{"formula": "wurtzite ZnTe", "sg": "P6₃mc", "case": "(11-20) surface plane, 12.8 Å thick", "xc": "DFT (PBEsol)", "surface energy [J/m²]": 0.30, "experimental value": "ZnTe (F-43m): surface energy = 0.56 J/m² ((110) face, fracture energy, fracture experiments)"}
{"formula": "K3Ca2SbO6", "sg": "Fddd", "case": "neutral Sb-on-Ca antisite, 24-atom cell, from the pure elements", "xc": "DFT (PBE)", "remark": "doubtful: it includes the strain energy of another functional's geometry", "formation energy [eV]": 5.58}
{"formula": "C54-TiSi₂", "case": "(100) surface plane, 4.8 Å thick", "xc": "DFT-LDA", "work function [eV]": 4.15, "experimental value": "TiSi2 (Fddd): work function = 4 eV (approximate mid-value of reported values)"}
{"formula": "Ta₂Si", "sg": "I4/mcm", "case": "(100) surface plane, 9.2 Å thick", "xc": "r2SCAN meta-GGA", "density of states within about 0.2 eV of the Fermi level [states/eV per atom]": 0.784}
{"formula": "Si₄C₂SnGe", "sg": "Pm", "xc": "HSE06 hybrid DFT", "calculated band gap [eV]": 0.80}
{"formula": "Pd2Te2SeS", "sg": "P3m1", "xc": "DFT-LDA", "density of states within about 0.4 eV of the Fermi level [states/eV per atom]": 0.465}
{"formula": "AuCuSn2", "sg": "Pnnm", "case": "(001) surface, 8.7 Å film", "xc": "DFT (PBE)", "surface energy [J/m²]": 0.68}
{"formula": "Na2Zn2O3", "sg": "P43212", "case": "N substituting for O (4-fold site), 1 in 12", "xc": "HSE06@PBE", "calculated widest gap near the Fermi level [eV]": 2.076, "calculated gap between filled and empty levels [eV]": 2.076, "net spin moment of the cell [μB]": 1}
{"formula": "GaIn₂Sb₂As", "sg": "Imm2", "case": "(100) surface plane, 8.8 Å thick", "xc": "DFT (PBE)", "calculated band gap [eV]": 0.78}
{"formula": "chalcopyrite GaCuSe₂", "sg": "I-42d", "case": "(110) surface plane, 7.9 Å thick", "xc": "DFT (PBEsol)", "surface energy [J/m²]": 0.43}
{"formula": "AlSb", "xc": "HSE06@PBE", "calculated widest gap near the Fermi level [eV]": 1.781, "calculated gap between filled and empty levels [eV]": 1.781, "experimental value": "band gap = 1.6 eV"}
{"formula": "NbSiC2", "sg": "P63mc", "case": "(10-10) surface, 13.7 Å film", "xc": "MACE-MPA-0 (machine-learned potential)", "surface energy [J/m²]": 1.48}
{"formula": "Zr₄HfC₂N₃", "sg": "Cm", "case": "P at the C position (P_C) (next to 2 Hf and 4 Zr), 1 of 6 replaced", "xc": "PW91", "remark": "doubtful: it includes the strain energy of another functional's geometry", "substitution energy [eV]": 1.22}
{"formula": "ordered Hf₀.₅Zr₀.₅O₂", "sg": "I4₁/a", "xc": "DFT (PBE)", "volume [Å³ per atom]": 11.5}
{"formula": "RuVTiC", "sg": "P-3m1", "case": "B at the C position (B_C) (next to 6 Ti), 1 of 8 replaced", "xc": "DFT (PBEsol)", "substitution energy [eV]": 1.50}
{"formula": "corundum-type In₂O₃", "case": "(0001) surface plane, 7.3 Å thick", "xc": "DFT (PBEsol)", "electron affinity [eV]": 5.11, "experimental value": "In2O3 (Ia-3): electron affinity = 4.3 eV"}
{"formula": "InTe", "sg": "R3m", "case": "nanosheet, 3L", "xc": "HSE06@PBE", "calculated band gap [eV]": 1.15, "experimental value": "InTe (P63/mmc): band gap = 1.8 eV (film, 2 layers, scanning tunnelling spectroscopy)"}
{"formula": "face-centered cubic Ru", "xc": "PET-OMAD-S (machine-learned potential)", "longitudinal speed of sound in a polycrystal [km/s]": 6.913, "transverse speed of sound in a polycrystal [km/s]": 4.038, "elastic Debye temperature [K]": 561.8, "experimental value": "Ru (hcp, P63/mmc): longitudinal speed of sound = 6530 m/s (293 K), transverse speed of sound = 3740 m/s; Ru (hexagonal, P63/mmc): Debye temperature = 600 K"}
{"formula": "TiSi", "sg": "Cmmm", "xc": "DFT-LDA", "density of states within about 0.2 eV of the Fermi level [states/eV per atom]": 0.588, "mean Fermi velocity [10⁵ m/s]": 4.332}
{"formula": "cuprite Cu₂O", "case": "F at the O position (F_O), 1 of 8 replaced", "xc": "DFT (PBE)", "lattice constant a [Å]": 4.368, "mean distance from the doped site to its 4 nearest neighbours [Å]": 2.045, "change in volume per atom [%]": 3.027}
{"formula": "W", "case": "substitutional Nb (Nb_W), 12.5% Nb substitution", "xc": "DFT (PBEsol)", "density of states within about 0.4 eV of the Fermi level [states/eV per atom]": 0.428}
{"formula": "ordered AlAs₀.₅Sb₀.₅", "sg": "P-4m2", "case": "neutral As vacancy (V_As), pure-element reservoirs, 32-atom supercell", "xc": "DFT (PBE)", "remark": "doubtful: it includes the strain energy of another functional's geometry", "formation energy [eV]": 3.47}
{"formula": "argutite (GeO₂)", "case": "(100) surface plane, 11.1 Å thick", "xc": "DFT (PBE)", "ionization potential [eV]": 8.32}
{"formula": "Mo₂W₂S₅Se₃", "sg": "Cm", "xc": "optB88-vdW", "calculated band gap [eV]": 0.93}